matlockite-type YOCl | HSE06 hybrid DFT | calculated widest band gap in the vicinity of the Fermi level: 6.497 eV | calculated HOMO-LUMO gap: 6.497 eV
ordered Mg0.4Cd0.4Zn0.2S (No. 8), Ag dopant on a Zn site (AgZn), substitution level 1/5 | B3PW91 | calculated widest band gap in the vicinity of the Fermi level: 2.054 eV | calculated HOMO-LUMO gap: 1.110 eV | net μ_spin per cell: 1 μ_B | maximum spin magnetic moment on a single atom: 0.230 μ_B
CaAl2SiO6 (No. 9) | r2SCAN+rVV10 | calculated widest band gap in the vicinity of the Fermi level: 5.549 eV | calculated HOMO-LUMO gap: 5.549 eV
Sr2CaMoN4 (strontium calcium molybdenum nitride) (No. 31), neutral Sr monovacancy (VSr), simulation box of 32 atoms | HSE06 hybrid DFT | calculated widest band gap in the vicinity of the Fermi level: 2.095 eV | calculated HOMO-LUMO gap: 0.267 eV | net μ_spin per cell: 2 μ_B | maximum spin magnetic moment on a single atom: 0.448 μ_B
ordered Cd0.25Hg0.25Zn0.5Se (No. 111), neutral interstitial Cd (Cd_i), simulation box of 32 atoms | M06-SX | calculated widest band gap in the vicinity of the Fermi level: 1.130 eV | calculated HOMO-LUMO gap: 1.130 eV
In3AlP4 (I-42m) | HSE06 hybrid DFT | calculated widest band gap in the vicinity of the Fermi level: 2.020 eV | calculated HOMO-LUMO gap: 2.020 eV; vs expt.: In3AlP4 (alloy, P63mc): band gap 2.05 eV (nanostructure, 300 K, cathodoluminescence)
Cs3H2F (No. 164) | DD-RSH-CAM | calculated widest band gap in the vicinity of the Fermi level: 5.542 eV | calculated HOMO-LUMO gap: 5.542 eV
Cs2Zn3S4 (cesium zinc sulfide) (No. 72) | DD-r2SCANH | calculated widest band gap in the vicinity of the Fermi level: 4.959 eV | calculated HOMO-LUMO gap: 4.959 eV
GdNbO4 (C2/c), F substituting for O (3-fold site), 1 in 16 | r2SCAN meta-GGA | calculated widest band gap in the vicinity of the Fermi level: 3.270 eV | calculated HOMO-LUMO gap: 0.405 eV; vs expt.: undoped GdNbO4 (monoclinic fergusonite, C2/c): band gap 4.93 eV (powder, UV-vis diffuse reflectance)
CsPbF3 (cesium lead fluoride) (No. 161) | mBJ | calculated widest band gap in the vicinity of the Fermi level: 4.721 eV | calculated HOMO-LUMO gap: 4.721 eV
Na2Li2NpO5 (sodium lithium neptunium oxide) (No. 8), Pb dopant on a Na site (PbNa) (site 1 of 2), substitution level 1/8 | DD-RSH-CAM (remark: doubtful) | calculated widest band gap in the vicinity of the Fermi level: 3.939 eV | calculated HOMO-LUMO gap: 3.939 eV
NaCaClBr2 (No. 63), Te dopant on a Br site (TeBr), substitution level 1/12 | HSE06+SOC | calculated widest band gap in the vicinity of the Fermi level: 2.291 eV | calculated HOMO-LUMO gap: 1.943 eV | net μ_spin per cell: 0.905 μ_B | maximum spin magnetic moment on a single atom: 0.524 μ_B | maximum absolute site-resolved orbital moment m_orb: 0.052 μ_B
LaSeCl (Pnma), neutral Cl interstitial, 24-atom cell | vdW-DF3-opt2 | calculated widest band gap in the vicinity of the Fermi level: 1.543 eV | calculated HOMO-LUMO gap: 0.000 eV
two-layer pseudowollastonite (CaSiO3) (C2/c), Ag substituting for Ca (site 2 of 2), 1 in 6 | r2SCAN+rVV10 | calculated widest band gap in the vicinity of the Fermi level: 3.549 eV | calculated HOMO-LUMO gap: 0.993 eV
Y2Se2Te (No. 71) | GW (G0W0@r2SCAN) | calculated widest band gap in the vicinity of the Fermi level: 2.647 eV | calculated HOMO-LUMO gap: 2.647 eV
Pb5SnSSe5 (No. 1), Bi dopant on a Pb site (BiPb) (site 4 of 5), substitution level 1/15 | mBJ | calculated widest band gap in the vicinity of the Fermi level: 0.675 eV | calculated HOMO-LUMO gap: 0.000 eV
orthorhombic inverse perovskite Sr3SiO | OFR2 | calculated widest band gap in the vicinity of the Fermi level: 0.468 eV | calculated HOMO-LUMO gap: 0.468 eV; vs expt.: band gap 0.84 eV (powder, diffuse reflectance)
La3BiO3 (lanthanum bismuth oxide) (No. 12), Y dopant on a La site (YLa) (site 1 of 3), substitution level 1/18 | DD-RSH-CAM | calculated widest band gap in the vicinity of the Fermi level: 1.089 eV | calculated HOMO-LUMO gap: 1.089 eV
Ga7P4AsSb2 (No. 8), neutral Ga monovacancy (VGa) (site 2 of 7), simulation box of 28 atoms | r2SCAN+SOC | calculated widest band gap in the vicinity of the Fermi level: 0.776 eV | calculated HOMO-LUMO gap: 0.000 eV
GaAl3N4 (R3m), As substituting for N (site 6 of 8), 4.17% As | r2SCANh | calculated widest band gap in the vicinity of the Fermi level: 3.203 eV | calculated HOMO-LUMO gap: 3.203 eV; vs expt.: Al0.75Ga0.25N (alloy, wurtzite, P63mc): band gap 5.25 eV (film, 300 K, deep-UV photoluminescence)
wurtz-stannite MgCu2SiSe4 | PBEsol+U | calculated widest band gap in the vicinity of the Fermi level: 1.194 eV | calculated HOMO-LUMO gap: 1.194 eV
Ba3MgFe2O9 (barium magnesium iron oxide) (No. 164), Co dopant on a Fe site (CoFe), substitution level 1/6 | DFT (PBEsol) (remark: doubtful) | calculated widest band gap in the vicinity of the Fermi level: 0.225 eV
BaSrGeSe4 (No. 11), Pb dopant on a Ge site (PbGe), substitution level 1/4 | r2SCAN meta-GGA | calculated widest band gap in the vicinity of the Fermi level: 1.292 eV | calculated HOMO-LUMO gap: 1.292 eV
LiFeSiO4 (No. 7), Ni dopant on a Li site (NiLi), substitution level 1/4 | RS-DDH | calculated widest band gap in the vicinity of the Fermi level: 2.814 eV | calculated HOMO-LUMO gap: 2.814 eV | net μ_spin per cell: 21 μ_B | maximum spin magnetic moment on a single atom: 4.028 μ_B
K2PbZrSe4 (potassium lead zirconium selenide) (No. 10), neutral interstitial Se (Se_i), simulation box of 32 atoms | CAM-B3LYP | calculated widest band gap in the vicinity of the Fermi level: 4.182 eV | calculated HOMO-LUMO gap: 4.182 eV
CdGe2O5 (No. 2) | HSE06 hybrid DFT | calculated widest band gap in the vicinity of the Fermi level: 3.609 eV | calculated HOMO-LUMO gap: 3.609 eV
Ge3Si (R3m), In substituting for Ge (site 4 of 12), 1 in 36 | HSE06 hybrid DFT (remark: doubtful) | calculated widest band gap in the vicinity of the Fermi level: 0.811 eV
ordered MgS0.5Te0.5 (No. 160), neutral Mg monovacancy (VMg) (next to 1 S and 3 Te), simulation box of 64 atoms | r2SCAN50 (remark: doubtful) | calculated widest band gap in the vicinity of the Fermi level: 2.974 eV
wolframite InTaO4 (P2/c), Pt substituting for In, 25% Pt | DFT (PBEsol) (remark: doubtful) | calculated widest band gap in the vicinity of the Fermi level: 1.183 eV
Ga6P5As (No. 3), neutral As-on-P antisite defect (AsP) (site 2 of 3), simulation box of 24 atoms | r2SCAN meta-GGA | calculated widest band gap in the vicinity of the Fermi level: 1.736 eV | calculated HOMO-LUMO gap: 1.736 eV
Ge3S2Se (No. 11), Te dopant on a S site (TeS) (site 2 of 2), substitution level 1/8 | MS0 | calculated widest band gap in the vicinity of the Fermi level: 0.344 eV | calculated HOMO-LUMO gap: 0.344 eV
CuCd2GaS4 (copper cadmium gallium sulfide) (No. 8), Zn dopant on a Ga site (ZnGa), substitution level 1/4 | DFT (PBEsol) (remark: doubtful) | calculated widest band gap in the vicinity of the Fermi level: 0.245 eV